Computed values

With SevenNet-0 (machine-learned potential), we obtain for Sr2ZrTiO6 (C2/m) (remark: without LO-TO splitting) a highest zone-center phonon frequency of 778 cm⁻¹.
Calculations on CaNiSi (P4/nmm) with r²SCAN (remark: without LO-TO splitting) yield a highest zone-center phonon frequency of 329 cm⁻¹.
Calculations on HgPtW (P4/nmm) with MACE-MPA-0 (machine-learned potential) (remark: without LO-TO splitting) yield a highest zone-center phonon frequency of 170 cm⁻¹.
Calculations on GaInSb₂ (C222) with MACE-MPA-0 (machine-learned potential) (remark: without LO-TO splitting) yield a highest zone-center phonon frequency of 122 cm⁻¹.
With PET-OMat-S (machine-learned potential), we obtain for Ir₄LaSr (F-43m) (remark: without LO-TO splitting) a highest zone-center phonon frequency of 180 cm⁻¹.
Calculations on Sr2MnPbTe4 (P2/m) (on the lattice of Sr2CaPbTe4) with r²SCAN (remark: without LO-TO splitting) yield a highest zone-center phonon frequency of 135 cm⁻¹.
With MACE-MPA-0 (machine-learned potential), we obtain for Se₂SnTa (P-6m2) (-2.25% uniaxial strain along [1-100], other dimensions held) (remark: without LO-TO splitting) a highest zone-center phonon frequency of 257 cm⁻¹.
With PET-OMat-S (machine-learned potential), we obtain for delafossite CoO₂Pd (+1.5% uniaxial strain along [0001]) (remark: without LO-TO splitting) a highest zone-center phonon frequency of 662 cm⁻¹. Experiment gives unstrained CoO2Pd (delafossite, R-3m) a highest zone-centre phonon of 730 cm⁻¹ (single crystal).
With r²SCAN, we obtain for AsIn₄Sb₃ (Pmm2) (-2% biaxial strain in the (001) plane) (remark: without LO-TO splitting) a highest zone-center phonon frequency of 208 cm⁻¹.
With DFT-LDA, we obtain for hcp Fe (P63/mmc) (remark: without LO-TO splitting) a highest zone-center phonon frequency of 351 cm⁻¹.
Calculations on IST (I4/mmm) with GGA-PBEsol (remark: without LO-TO splitting) yield a highest zone-center phonon frequency of 126 cm⁻¹.
Calculations on ClI₃Rb₂Zn (Immm) with r²SCAN (remark: without LO-TO splitting) yield a highest zone-center phonon frequency of 144 cm⁻¹.
Calculations on Br₆GeK₂Pb (R3) (at 1.5 GPa) with r²SCAN (remark: without LO-TO splitting) yield a highest zone-center phonon frequency of 165 cm⁻¹.
Calculations on HgSnSr (P6₃mc) with PET-OMat-S (machine-learned potential) (remark: without LO-TO splitting) yield a highest zone-center phonon frequency of 127 cm⁻¹.
Calculations on BaCdF₆Sr (Imm2) with PET-MAD-S 1.6 (machine-learned potential) (remark: without LO-TO splitting) yield a highest zone-center phonon frequency of 351 cm⁻¹.
With HSE, we obtain for full-Heusler Co₂ScSn (remark: doubtful; without LO-TO splitting) a highest zone-center phonon frequency of 259 cm⁻¹.
Calculations on As₄CuZr₂ (P-4m2) with MACE-MPA-0 (machine-learned potential) (remark: without LO-TO splitting) yield a highest zone-center phonon frequency of 217 cm⁻¹.
Calculations on niobium arsenide (I4₁md) with BLYP (remark: without LO-TO splitting) yield a highest zone-center phonon frequency of 242 cm⁻¹. In the lab, it shows a highest zone-centre phonon of 275 cm⁻¹ (body-centred tetragonal, non-centrosymmetric (C4v), single crystal, 300 K, Raman spectroscopy).
With r²SCAN, we obtain for Al₄N₃Sb (P3m1) (at 3 GPa) (remark: without LO-TO splitting) a highest zone-center phonon frequency of 814 cm⁻¹.
With r²SCAN, we obtain for CaInMg (P4/nmm) (at 2 GPa) (remark: without LO-TO splitting) a highest zone-center phonon frequency of 253 cm⁻¹.
With r²SCAN, we obtain for AlHgISe (P3m1) (remark: without LO-TO splitting) a highest zone-center phonon frequency of 437 cm⁻¹.
Calculations on NbTa₂ (P4/nmm) with HSE (remark: without LO-TO splitting) yield a highest zone-center phonon frequency of 202 cm⁻¹.
Calculations on HgCd3Se4 (P-43m) with HSE (remark: without LO-TO splitting) yield a highest zone-center phonon frequency of 178 cm⁻¹.
With GGA-PBEsol, we obtain for Zr3Pd4As4 (I-42m) (on the lattice of Zr3Pd4Sb4) (remark: without LO-TO splitting) a highest zone-center phonon frequency of 192 cm⁻¹.
With HSE, we obtain for rutile GeO2 (P42/mnm) (+6.75% shear strain between [001] and [110]) (remark: without LO-TO splitting) a highest zone-center phonon frequency of 872 cm⁻¹. Experimentally, unstrained GeO2 (rutile-type, P42/mnm) has a highest zone-centre phonon of 873 cm⁻¹ (300 K, micro-Raman spectroscopy).
Calculations on Al₄SrY (F-43m) with PET-OMAD-S (machine-learned potential) (remark: without LO-TO splitting) yield a highest zone-center phonon frequency of 338 cm⁻¹.
With SevenNet-0 (machine-learned potential), we obtain for AgCuCdSiSe4 (I-4) (remark: without LO-TO splitting) a highest zone-center phonon frequency of 367 cm⁻¹.
Calculations on Ag₂BaS₄Sn (I222) (-1.2% uniaxial strain along [010]) with MACE-MPA-0 (machine-learned potential) (remark: without LO-TO splitting) yield a highest zone-center phonon frequency of 323 cm⁻¹.
With PET-OMat-S (machine-learned potential), we obtain for AuInSe₂ (R-3m) (remark: without LO-TO splitting) a highest zone-center phonon frequency of 241 cm⁻¹.
Calculations on 2H-YCuO2 (P63/mmc) (-0.8% biaxial strain in the (10-10) plane) with r²SCAN (remark: without LO-TO splitting) yield a highest zone-center phonon frequency of 753 cm⁻¹.
Calculations on Cu2PbGeCl6 (R-3) with MACE-MPA-0 (machine-learned potential) (remark: without LO-TO splitting) yield a highest zone-center phonon frequency of 237 cm⁻¹.
Calculations on Mo₆N (P-31m) with GGA-PBEsol (remark: without LO-TO splitting) yield a highest zone-center phonon frequency of 601 cm⁻¹.